AlGa2Sc2N5 [R3m] by r2SCAN => hole mass (harmonic mean over directions) 0.685 m_e
InBPAs [Pmm2] by PBEsol (remark: without LO-TO splitting) => highest zone-center phonon 602 cm⁻¹
ZnGeP2 (ZGP) [P-4m2], +1% biaxial strain in the (001) plane by LDA => energy relative to the unstrained cell 1.613 meV/atom, mean in-plane stress, positive in tension 1.340 GPa
BSiPN4 [R3], +1.5% biaxial strain in the (10-10) plane by sX-LDA => theoretical smallest direct gap 5.615 eV
WAlO4 [Cmmm] by r2SCAN => volume 10 Å³ per atom; vs experiment: WAlO4 (C2/m): volume 9.78 Å³/atom (diffraction)
SnAg2BeS4 [I-4] by r2SCAN => electron effective mass 0.21 electron masses
Mg2Cd4S3Se3 [Cm] by PBEsol (remark: doubtful) => electron effective mass 0.26 electron masses
ZrW2S5Se [Cm], at 1.5 GPa by r2SCAN+rVV10 => volume 20 Å³ per atom
AsOBr [P4/nmm] by rev-vdW-DF2 => lowest optical phonon at the zone centre (negative if imaginary) -135.3 cm⁻¹
GaNiAuBa [R3m] by PBEsol => lowest optical phonon at the zone centre (negative if imaginary) 37.73 cm⁻¹
Ga2In2Ca [P-3m1] by PBEsol => formation energy -0.2 eV per atom
Sn2HfS5Se [Cm], -4.5% uniaxial strain along [001] by rVV10 => volume 24 Å³ per atom
InCu4Sc [F-43m] by HSE06 (remark: doubtful: it includes the strain energy of another functional's geometry) => formation energy -0.3 eV per atom
SnInNi [Ima2] by HSE06 (remark: doubtful: the cell and its end members may not have kept one structure) => energy of mixing from NiIn2 and NiSn2 in the I4/mcm structure -19.95 meV/atom
Si4C3Ge [I-42m], +1% uniaxial strain along [110] by PBEsol => theoretical band gap 0.0 eV
BiSbSe2Te [P21/m] by PBEsol+D3(BJ) => volume 28 Å³ per atom
Sc2O3 [P63/mmc] by PBEsol => volume 12 Å³ per atom; vs experiment: Sc2O3 (Ia-3): volume 11.80 Å³/atom (diffraction)
CuSiO3 (copper(II) metasilicate) [Pmma] by PBEsol+D3(BJ) (remark: not the ground state) => largest spin moment on one atom 0.645 μB
CrK2H5 [P4/mmm] by PET-OMat-S (machine-learned potential) (remark: not the ground state) => volume 16 Å³ per atom
Al4CuRu3 [P4/mmm] by r2SCAN => formation energy -0.7 eV per atom
In4GaP2As3 [Imm2], +3% biaxial strain in the (001) plane by LAK => theoretical band gap 0.7 eV
3R-molybdenum(IV) selenide [R3m], +2.4% biaxial strain in the (0001) plane by CHGNet 0.3.0+D3(BJ) (machine-learned potential) => volume 20 Å³ per atom
Ti2CAs [P63/mmc] by MS-PBEl => theoretical band gap 0.0 eV
LiNaO [P4/nmm] by HSE06 => volume 12 Å³ per atom
CsCl-type TiCo by PBEsol => density of states within about 0.4 eV of the Fermi level 1.158 states/eV per atom, spin polarisation near the Fermi level 10.29 %, highest zone-centre vibration of the computed cell 282.5 cm⁻¹, largest spin moment on one atom 0.729 μB
Y3AsTe2 [P-3m1], +0.75% biaxial strain in the (0001) plane by HSE06 => volume 28 Å³ per atom
PtTe [P42/mmc] by SevenNet-0 (machine-learned potential) (remark: doubtful: it relaxed to a cell whose proportions differ from the given one's by over 8%) => volume 27 Å³ per atom; vs experiment: PtTe (P63/mmc): volume 19.93 Å³/atom (diffraction)
RbLiSnCl6 [P312] by HSE06 => volume 31 Å³ per atom
Mo3V [P4/mmm] by PBEsol (remark: without LO-TO splitting) => highest zone-center phonon 290 cm⁻¹
RhInNa2Cl6 [R3] by PET-OMat-S+D3(BJ) (machine-learned potential) => formation energy -1.3 eV per atom
Pd3Si2 [R-3m] by HSE06 => density of states within about 0.2 eV of the Fermi level 0.363 states/eV per atom
ordered Mo0.375W0.625 [I-4m2] by HSE06 (remark: doubtful: it includes the strain energy of another functional's geometry) => formation energy 0.0 eV per atom